Computed values

We ran DFT-PBEsol on Ru2TaTi [P4/mmm] (-0.5% biaxial strain in the (001) plane) and found that its computed electronic band gap is 0.0 eV.
When K2TeOF4 [Cmcm] (at 5 GPa) is calculated with DFT (r2SCAN), the computed electronic band gap is 5.2 eV.
When Zn4SnSiO8 [I-4] is calculated with DFT-PBE, the computed electronic band gap is 1.8 eV.
When a sheet of BN is calculated with HSE06@PBE, the computed electronic band gap is 5.7 eV.
We ran GW (G₀W₀@PBE) on wurtzite GaAs [P63mc] (+1.5% biaxial strain in the (0001) plane, other dimensions held) and found that its computed electronic band gap is 1.0 eV. Experimentally, unstrained GaAs (zincblende, F-43m) has a band gap of 1.43 eV.
When Ga5NiLu3 [P-62m] (-1% uniaxial strain along [0001]) is calculated with DFT-PBE, the computed electronic band gap is 0.0 eV.
When ZnMgO2 [P3m1] (-1.5% biaxial strain in the (0001) plane) is calculated with DFT (r2SCAN), the computed electronic band gap is 2.2 eV. Experiment gives ZnMgO2 (alloy, P63mc) a band gap of 4.5 eV (film).
We ran WC+SOC on AlGaPAs [R3m] (+0.5% biaxial strain in the (11-20) plane) and found that its computed electronic band gap is 1.1 eV.
When ZrS2 [P-3m1] is calculated with hybrid DFT (HSE06), the computed electronic band gap is 1.4 eV. Experimentally, it has a band gap of 1.68 eV (C6, indirect).
We ran HSE06@PBE on cubic perovskite KZnF3 [Pm-3m] and found that its computed electronic band gap is 6.1 eV.
When cristobalite-type BPO4 [I-4] (+1% uniaxial strain along [100]) is calculated with HSE06@PBE, the computed electronic band gap is 9.5 eV.
When SnGe3S4 [Cmmm] (on the lattice of SnGe3Se4) is calculated with DFT-PBE, the computed electronic band gap is 0.0 eV. When Ge0.75Sn0.25S (Pnma) is measured, the band gap is 1.4 eV (nanostructure, diffuse reflectance).
We ran hybrid DFT (HSE06) on Bi4PO4I [C2/m] and found that its computed electronic band gap is 1.0 eV.
When ZnSnN2 [P3m1] is calculated with BLYP, the computed electronic band gap is 0.0 eV.
We ran DFT-PBEsol on Ruddlesden-Popper Sr2ZrO4 [I4/mmm] (-0.5% uniaxial strain along [110]) and found that its computed electronic band gap is 3.2 eV.
When In4P3As [Pm] is calculated with HSE06@PBE, the computed electronic band gap is 1.0 eV.
We ran hybrid DFT (HSE06) on GeSi5 [C2/m] (-1% uniaxial strain along [010]) and found that its computed electronic band gap is 1.1 eV.
When WS3 [P4/ncc] is calculated with DFT-PBE, the computed electronic band gap is 0.9 eV.
When Mn3CoFe3 [Cm] (-1% biaxial strain in the (100) plane) is calculated with DFT-PBE (remark: doubtful), the computed electronic band gap is 0.0 eV.
We ran revPBE on cubic HfO2 and found that its computed electronic band gap is 3.8 eV. In experiments on HfO2 (phase not stated), the band gap is 5.6 eV.
We ran DFT (r2SCAN) on BiP [R3m] and found that its computed electronic band gap is 0.2 eV.
When ZnMg2O3 [P-6m2] (-1.2% uniaxial strain along [1-100]) is calculated with HSE06@PBE, the computed electronic band gap is 3.6 eV.
When layered perovskite TiSr2O4 (at 15 GPa) is calculated with hybrid DFT (HSE06), the computed electronic band gap is 3.6 eV. In experiments on TiSr2O4 (I4/mmm) at ambient pressure, the band gap is 3.5 eV (powder, UV-Vis against BaSO4).
When FeAsS [P2_1/c] (+6.75% shear strain between [100] and [010]) is calculated with GW (G₀W₀@PBE), the computed electronic band gap is 0.9 eV. Experiment gives unstrained FeAsS (P21/c) a band gap of 0.78 eV.
We ran hybrid DFT (HSE06) on In2Sc3N5 [R-3m] (+0.75% biaxial strain in the (0001) plane) and found that its computed electronic band gap is 2.4 eV.
We ran PBE+D3(BJ) on MgPb [P4/mmm] and found that its computed electronic band gap is 0.0 eV.
We ran DFT-PBEsol on NaCl-type LaP (+1.5% biaxial strain in the (001) plane) and found that its computed electronic band gap is 0.0 eV.
When Al5P2As2Sb [I-4m2] is calculated with DFT-PBE, the computed electronic band gap is 1.0 eV.
When Ge3Si [P-6m2] (+3% uniaxial strain along [0001], other dimensions held) is calculated with HSEsol, the computed electronic band gap is 0.6 eV.
When WTiO5 [I4mm] (at 20 GPa) is calculated with hybrid DFT (HSE06), the computed electronic band gap is 2.4 eV.
We ran hybrid DFT (HSE06) on InAgTe2 [R3m] and found that its computed electronic band gap is 0.0 eV. Experiment gives InAgTe2 (I-42d) a band gap of 1.03 eV.
When a sheet of TiZrS6 (+4.5% biaxial strain in its plane) is calculated with DFT-PBEsol, the computed electronic band gap is 0.7 eV.